DFT results

r2SCAN meta-GGA gives Ga3AlBP5 [R3m, no. 160] (-2.25% [11-20] uniaxial strain) (remark: without LO-TO splitting) a highest Γ-point phonon frequency of 710 1/cm. DFT (PBEsol) gives Ni2AuGa [Cmmm] (remark: without LO-TO splitting) a highest Γ-point phonon frequency of 265 1/cm. DFT (PBEsol) gives Cs2Li3At5 [C2/m] (+2.4% biaxial strain in the (100) plane) (remark: without LO-TO splitting) a highest Γ-point phonon frequency of 287 1/cm. PET-OMat-S (machine-learned potential) predicts that intermetallic Ta2PtPd [Cmmm, no. 65] ((001) biaxial strain, ε = +1.5%) (remark: without LO-TO splitting) has a highest Γ-point phonon frequency of 175 1/cm. HSE06 hybrid DFT predicts that potassium dithiomolybdate (K2MoO2S2) [C2/c, no. 15] (remark: without LO-TO splitting) has a highest Γ-point phonon frequency of 911 1/cm. DFT (PBEsol) gives Cd2Zn3S4Te [R3m, no. 160] (remark: without LO-TO splitting) a highest Γ-point phonon frequency of 328 1/cm. HSE06 hybrid DFT gives Ga2ZnGeN4 [I-4] (remark: without LO-TO splitting) a highest Γ-point phonon frequency of 736 1/cm. HISS gives MgHg2ZnTe4 [R3m] (remark: without LO-TO splitting) a highest Γ-point phonon frequency of 269 1/cm. DFT (PBEsol) gives Zn2STe [P3m1] (+1% uniaxial strain along [11-20]) (remark: without LO-TO splitting) a highest Γ-point phonon frequency of 323 1/cm. DFT (PBEsol) predicts that Pt4SiGe3 [Cm] (remark: without LO-TO splitting) has a highest Γ-point phonon frequency of 382 1/cm. r2SCAN meta-GGA gives LiAgB2Te4 [I-4, no. 82] (remark: without LO-TO splitting) a highest Γ-point phonon frequency of 528 1/cm. r2SCAN meta-GGA predicts that InAlPSb [R3m, no. 160] (+2.4% [1-100] uniaxial strain) (remark: without LO-TO splitting) has a highest Γ-point phonon frequency of 424 1/cm. r2SCAN meta-GGA predicts that B6P2AsSb3 [P3m1, no. 156] (-2.4% biaxial strain parallel to (10-10), zero out-of-plane strain) (remark: without LO-TO splitting) has a highest Γ-point phonon frequency of 800 1/cm. optB88-vdW predicts that W2Se3Te [P3m1, no. 156] ((0001) biaxial strain, ε = -1.5%) (remark: without LO-TO splitting) has a highest Γ-point phonon frequency of 293 1/cm. DFT (PBEsol) predicts that intermetallic LiHfPtAl [F-43m, no. 216] (remark: without LO-TO splitting) has a highest Γ-point phonon frequency of 414 1/cm. DFT (PBEsol) predicts that Cr5Cu [Cmmm] (remark: without LO-TO splitting) has a highest Γ-point phonon frequency of 349 1/cm. GFN1-xTB (tight binding) predicts that SnSi3Ge6 [Cm, no. 8] (at a pressure of 8 GPa) (remark: without LO-TO splitting) has a highest Γ-point phonon frequency of 412 1/cm. r2SCAN meta-GGA predicts that intermetallic CoCuAl2 [Imm2, no. 44] (remark: without LO-TO splitting) has a highest Γ-point phonon frequency of 406 1/cm. DFT (PBEsol) gives Ti2TaMo3 [Cmmm] (+2% uniaxial strain along [100], other dimensions held) (remark: without LO-TO splitting) a highest Γ-point phonon frequency of 251 1/cm. SevenNet-0 (machine-learned potential) gives the lutetium gadolinium oxide LuGdO4 [Cm, no. 8] (remark: without LO-TO splitting) a highest Γ-point phonon frequency of 665 1/cm. HSE06 hybrid DFT gives Nb2GaP [R-3m] (remark: without LO-TO splitting) a highest Γ-point phonon frequency of 435 1/cm. DFT-LDA gives AlPSiS [P3m1] (remark: without LO-TO splitting) a highest Γ-point phonon frequency of 527 1/cm. r2SCAN meta-GGA gives ScIn4N5 [I4/m] (remark: without LO-TO splitting) a highest Γ-point phonon frequency of 520 1/cm. rev-vdW-DF2 predicts that tungstenite (tungsten disulphide) [P63/mmc, no. 194] (+2.25% [11-20] uniaxial strain) (remark: without LO-TO splitting) has a highest Γ-point phonon frequency of 426 1/cm. In experiments on unstrained WS2 (P63/mmc), the highest zone-centre phonon is 438.3 cm⁻¹ (powder, 300 K, infrared reflectance).